| Crystal | Symmetry | System | Method | Remark | Result | experiment |
|---|---|---|---|---|---|---|
| Be4ZnTe5 | R-3m | - | r²SCAN | - | density of states within about 0.2 eV of the Fermi level 0.299 states/eV per atom | - |
| La4Ni4Ge2AsP | Imm2 | - | PET-MAD-S 1.6 (machine-learned potential) | - | volume 20.4 Å³/atom | - |
| Al3Cu4 | I4/mmm | - | MACE-MPA-0 (machine-learned potential) | without LO-TO splitting | top optical phonon 331 cm-1 | - |
| β-lithium orthotantalate | - | uniaxial [100] strain of -2% | PBEsol | doubtful | hole mass (harmonic mean over directions) 1.817 m_e | - |
| ordered W0.5Mo0.5Co4Al | P3m1 | - | r²SCAN | - | net moment 1.14 μB/atom | - |
| InC4S2F2 | P-1 | - | vdW-DF-C09 | - | density of states within about 0.4 eV of the Fermi level 0.119 states/eV per atom | - |
| Nb4Au3 | P6/mmm | - | r²SCAN | - | elastic constant C33 335.6 GPa; elastic constant C44 77.90 GPa; Poisson's ratio (Hill average) 0.339; longitudinal speed of sound in a polycrystal 4.712 km/s; transverse speed of sound in a polycrystal 2.328 km/s; elastic Debye temperature 297.8 K | - |
| Li2AgTaSeS3 | Cm | Cm-type order, 100% pairs of dissimilar atoms | PBEsol | - | volume 27.3 Å³/atom | - |
| molybdic oxide | Cmcm | +0.8% (100) biaxial strain | r2SCAN+rVV10 | - | volume 12.4 Å³/atom | unstrained MoO3 (Pnma): volume = 12.68 Å³/atom (diffraction) |
| Mn5Ga2Sn | I-4m2 | - | HSE06 | not the ground state | calculated band gap 0.00 eV | - |
| Ni2MnFe | Pmm2 | - | PBEsol | - | net moment 1.26 μB/atom | - |
| calcium tetraborate | Cmcm | +1.2% (001) biaxial strain | SevenNet-0 (machine-learned potential) | - | energy relative to the unstrained cell 2.679 meV/atom; mean in-plane stress, positive in tension 4.080 GPa | - |
| Sr3RuO6 | R-3 | - | r²SCAN | - | volume 15.8 Å³/atom | - |
| Co6PtPd | P4/mmm | uniaxial [110] strain of +3.6% | MACE-MPA-0 (machine-learned potential) | - | volume 12.4 Å³/atom | - |
| TaCu | Pm-3m | - | LDA | - | bulk modulus 218 GPa | - |
| SrIr3Al2 | P6/mmm | - | SevenNet-0 (machine-learned potential) | - | shear modulus (Hill average) 36.43 GPa; Young's modulus (Hill average) 98.87 GPa; elastic constant C11 156.0 GPa; elastic constant C12 75.89 GPa; elastic constant C13 101.2 GPa; elastic constant C33 181.7 GPa | - |
| Mo4V5CrCo2 | C2/m | - | r²SCAN | - | mean distance from the V site to its 6 nearest neighbours 2.410 Å | - |
| C16H28CuN2O2 | C2/c | -1.5% (100) biaxial strain | Hartree-Fock | - | largest spin moment on one atom 0.931 μB | - |
| Al6N4PAs | P3m1 | keeping the Ga6N4PAs lattice | HSE06 | - | calculated band gap 0.00 eV | - |
| BaCuPb2 | Cmcm | keeping the BaCuSn2 lattice | r²SCAN | - | bulk modulus 62 GPa | - |
| C26H18Se2 | P-1 | at p = 2 GPa | HSE06+D3(BJ) | doubtful: the cell isn't fully relaxed | calculated band gap 2.51 eV | - |
| ScZnGa | P-62m | - | BEEF-vdW | - | density of states within about 0.2 eV of the Fermi level 0.695 states/eV per atom | - |
| Sr2Au2Bi | Immm | - | MACE-MPA-0 (machine-learned potential) | doubtful: it relaxed to a cell whose proportions differ from the given one's by over 8% | volume 29.6 Å³/atom | - |
| CrV2CN2 | Fmmm | -1% biaxial strain in the (001) plane | PBEsol | - | calculated band gap 0.00 eV | - |
| Nb3W5 | Im-3m | -3.6% (001) biaxial strain | r²SCAN | - | density 15.64 g/cm³; mean distance to the nearest neighbour 2.747 Å; shortest distance from W to its first shell of neighbours 2.747 Å; longest distance from W to its first shell of neighbours 2.747 Å; strain normal to the (001) plane 3.365 % | - |
| LaNiO6Cl | P312 | - | CHGNet 0.3.0 (machine-learned potential) | not the ground state | shear modulus (Hill average) 36.75 GPa; Young's modulus (Hill average) 101.3 GPa; elastic constant C11 194.5 GPa; elastic constant C12 121.9 GPa; elastic constant C13 106.3 GPa; elastic constant C33 189.2 GPa | - |
| B7N4P3 | I-4m2 | uniaxial [100] strain of +2% | HSE06 | - | volume 8.1 Å³/atom | - |
| B2AsBi | R3m | - | HSE06 | - | calculated smallest direct gap 0.844 eV | - |
| Ca2GdIn9 | I4/mmm | - | PBEsol | - | volume 24.5 Å³/atom | - |
| H4MnAs3NS6 | R3 | - | PBEsol | - | energy of formation -0.31 eV/atom | - |
| TaNiAgAl | F-43m | - | SCAN | - | density of states within about 0.2 eV of the Fermi level 0.465 states/eV per atom; mean Fermi velocity 4.698 10⁵ m/s | - |
| RhSn2 | I4/mcm | +2% biaxial strain in the (110) plane, other dimensions held | optB86b-vdW | - | calculated band gap 0.00 eV | unstrained RhSn2 (C16, I4/mcm): band gap = 0 eV (a metal, no gap) |